First-principles data

## CaLaCoNi (space group Amm2)
HSE results
remark: doubtful: it includes the strain energy of another functional's geometry
energy of formation: 0.16 eV per atom

## Mg₂CdO₃ (space group P-3m1)
r²SCAN results
remark: without LO-TO splitting
top optical phonon: 603 cm⁻¹

## ordered Cd₀.₇₅Hg₀.₂₅S₀.₅Se₀.₅ (space group R3m), shear strain of +3.38% between the [0001] and [11-20] directions
HSE results
lowest optical phonon at the zone centre (negative if imaginary): 23.59 cm⁻¹

## MgCd₃Hg₂S₆ (space group P3m1)
GGA-PBEsol results
lowest optical phonon at the zone centre (negative if imaginary): 21.70 cm⁻¹

## CdSnO₃ (space group R3c)
BEEF-vdW results
energy of formation: -1.44 eV per atom

## Nb₂Pb (space group I4/mmm)
GGA-PBEsol results
elastic constant C13: 103.4 GPa
elastic constant C33: 240.9 GPa
elastic constant C44: 85.14 GPa
Poisson's ratio (Hill average): 0.281
longitudinal speed of sound in a polycrystal: 4.789 km/s
transverse speed of sound in a polycrystal: 2.642 km/s

## PtS (space group P42/mmc), -0.8% biaxial strain in the (110) plane
GFN1-xTB (tight binding) results
remark: doubtful: it relaxed to a cell whose proportions differ from the given one's by over 8%; without LO-TO splitting
top optical phonon: 376 cm⁻¹

## ordered In₀.₂₅Al₀.₇₅P₀.₅Sb₀.₅ (space group Cm), (001) in-plane biaxial strain of -2%
GGA-PBEsol results
lowest optical phonon at the zone centre (negative if imaginary): 43.87 cm⁻¹

## BaPbBiTaO6 (space group Cm)
GGA-PBEsol results
energy of formation: -2.20 eV per atom

## LiHgCl₃ (space group C2/m)
r²SCAN+D3(BJ) results
mean electron mass: 0.53 electron masses

## ordered Zn₀.₇₅Hg₀.₂₅S (space group P-43m)
revM11 results
computed band gap: 7.05 eV

## Sc₂PtAg (space group P4/mmm)
GGA-PBEsol results
mean Fermi velocity: 5.026 10⁵ m/s
Drude plasma energy (mean over directions): 5.841 eV
Drude plasma energy (in the basal plane): 5.911 eV
Drude plasma energy (along c): 5.699 eV
resistivity times mean free path, ρλ (mean over directions): 8.360 10⁻¹⁶ Ω m²
resistivity times mean free path, ρλ (in the basal plane): 8.201 10⁻¹⁶ Ω m²

## monoclinic AlNbO₄
GGA-PBEsol results
energy of formation: -2.90 eV per atom

## ordered Zn₂Si₀.₅Ge₀.₅O₄ (space group F-43m)
GGA-PBEsol results
lowest optical phonon at the zone centre (negative if imaginary): 96.39 cm⁻¹
mean lattice thermal conductivity at 300 K: 8.249 W/(m K)
mean lattice thermal conductivity at 300 K with a single isotope of each element: 8.399 W/(m K)

## stannite-type Cu₂HgGeS₄
PET-OMAD-S (machine-learned potential) results
volume: 19.4 Å³ per atom
lab value: volume 19.84 Å³/atom (diffraction)

## Pb2Zn2S3Se (space group P3m1)
TASK results
hole mass (harmonic mean over directions): 0.514 m_e

## SrCu₂GeP (space group I4mm)
MACE-MPA-0 (machine-learned potential) results
energy of formation: -0.47 eV per atom

## Mo6B3C (space group Amm2), -1.5% biaxial strain in the (001) plane
SevenNet-0 (machine-learned potential) results
lowest optical phonon at the zone centre (negative if imaginary): -66.52 cm⁻¹

## Cd4MgZnSe5Te (space group Cm)
r²SCAN results
remark: without LO-TO splitting
top optical phonon: 293 cm⁻¹

## SiP (space group P-3m1), +0.5% biaxial strain in the (0001) plane
rev-vdW-DF2 results
remark: without LO-TO splitting
top optical phonon: 541 cm⁻¹
lab value: unstrained SiP (Cmc21): highest zone-centre phonon 554 cm⁻¹ (polarised Raman)

## La₂Mn₂O₃Te₂ (space group I4/mmm), cell parameters taken from La₂Mn₂O₃Se₂
optB86b-vdW results
computed band gap: 0.00 eV

## Cu₂ZnSnS₄ (space group I-42m)
r²SCAN results
lowest optical phonon at the zone centre (negative if imaginary): 75.22 cm⁻¹

## Ti4AsSbBi2 (space group P2/m)
PET-MAD-S 1.6 (machine-learned potential) results
energy of formation: -0.41 eV per atom

## ZrAgAl (space group P-6m2), uniaxial strain ∥ [0001]: +1.5%
LAK results
density of states within about 0.2 eV of the Fermi level: 0.544 states/eV per atom
mean Fermi velocity: 4.260 10⁵ m/s
energy relative to the unstrained cell: 1.176 meV/atom
uniaxial stress, positive in tension: 1.518 GPa

## LaInSi₂ (space group P-3m1)
HSE results
density of states within about 0.4 eV of the Fermi level: 0.248 states/eV per atom

## Li₂MgCdBiSb (space group Pmm2)
r²SCAN+SOC results
mean electron mass: 0.05 electron masses

## Nb₂VMo (space group Fm-3m)
GGA-PBEsol results
density of states within about 0.2 eV of the Fermi level: 1.226 states/eV per atom
mean Fermi velocity: 4.981 10⁵ m/s
Drude plasma energy (mean over directions): 8.102 eV
resistivity times mean free path, ρλ (mean over directions): 4.652 10⁻¹⁶ Ω m²

## wurtzite-kesterite Ag₂ZnSiS₄, (010) in-plane biaxial strain of +3%
r²SCAN results
energy relative to the unstrained cell: 10.90 meV/atom
mean in-plane stress, positive in tension: 2.752 GPa

## Mg₂AuCu (space group Fm-3m)
HSE results
computed band gap: 0.00 eV

## SrCa₂Zr₃N₆ (space group C2/m)
GGA-PBEsol results
remark: doubtful
mean electron mass: 0.23 electron masses

## ordered Hf₀.₅Zr₀.₅SeTe (space group P-3m1), +1% biaxial strain in (0001), no Poisson relaxation
r²SCAN+D3(BJ) results
remark: without LO-TO splitting
top optical phonon: 230 cm⁻¹

## BaMgAsBr (space group P4/nmm), (110) in-plane biaxial strain of +1%
DD-r²SCANH+SOC results
computed smallest direct gap: 2.457 eV